Simulation summary

PBE gives Al3BP4 (P-43m) a calculated bandgap of 1.0 eV.

r2SCAN+rVV10 gives an Y atom occupying a Zr lattice site (Y_Zr) in HZO (P-4m2) (1 out of 4) (remark: doubtful: it includes the strain energy of another functional's geometry) an energy of substitution of 2.6 eV.

PET-OMAD-S (machine-learned potential) gives scandium gallium nitride (ScGaN2) (P4/mmm) a cell volume per atom of 10 A^3/atom.

LDA predicts that a Bi atom occupying a Pt lattice site (Bi_Pt) (site 2 of 2) in SnPtS2Se2 (P3m1) (doped with 16.7% bismuth) (remark: doubtful) has a total spin moment per cell of 0.034 μB and a largest single-site spin moment (m_max) of 0.005 μB.

In the lab, Ni (Fm-3m) shows an ordered moment of 0.62 μB (for Ni, neutron scattering). PBE gives nickel an electronic density of states near the Fermi level (within about 0.4 eV) of 1.536 states/eV per atom, a degree of spin polarisation around E_F of -68.99 % and a largest single-site spin moment (m_max) of 0.657 μB.

Experimentally, the (110) surface of GaP (F-43m) has an electron affinity of 3.74 eV ((110) face, photoemission ionisation energy less the band gap). HSE06@PBE gives the (110) surface plane of gallium phosphide (5.8 Å thick film) an electron affinity χ of 4.8 eV.

PBE+D3(BJ) gives a Zn atom occupying a Ga lattice site (Zn_Ga) in strontium gallium aluminum germanide (Sr2GaAl2Ge) (Pmm2) (1 out of 4) an electronic density of states near the Fermi level (within about 0.4 eV) of 0.406 states/eV per atom.

PBEsol gives Ge3Sn2SiN8 (Pm) (remark: doubtful) a ΔH_f of -0.1 eV atom⁻¹.

PBE predicts that the (11-20) surface of PbSnTe2 (R-3m) (9.2 Å film) has an E_surf of 0.2 J/m².

Measurements on GaSe (P-6m2) find a volume of 24.14 Å³/atom (diffraction). PBE gives gallium selenide (P63/mmc) a cell volume per atom of 22 A^3/atom.

HSEsol predicts that the neutral N vacancy (V_N) (next to 3 Al and 1 Ga) in yttrium gallium aluminum nitride (YGaAl2N4) (P3m1) (32-atom simulation cell) has a calculated largest gap near E_F of 2.264 eV, a calculated E_LUMO − E_HOMO of 0.000 eV, a total spin moment per cell of 1 μB and a largest single-site spin moment (m_max) of 0.056 μB.

PBEsol gives the (0001) surface of α-Ti (P63/mmc) (6.9 Å film) an electronic density of states near the Fermi level (within about 0.2 eV) of 2.068 states/eV per atom.

PBE gives a P atom occupying a C lattice site (P_C) in LaB5C (P4mm) (1 out of 4) (remark: doubtful) an energy of substitution of 2.0 eV.

HSE06@PBE predicts that a sheet of 3R-MoS2 (R3m) (2 layers) has a calculated minimum direct energy gap of 2.218 eV.

In experiments on SrSnO3 (Pnma), the volume is 13.07 Å³/atom (diffraction). rigid-ion Morse (force field) gives tetragonal SrSnO3 (I4/mcm) a cell volume per atom of 13 A^3/atom.

r2SCAN predicts that a neutral O vacancy (site 2 of 3) in TiSn3O8 (C222) (36-atom cell) has a calculated largest gap near E_F of 2.205 eV and a calculated E_LUMO − E_HOMO of 2.205 eV.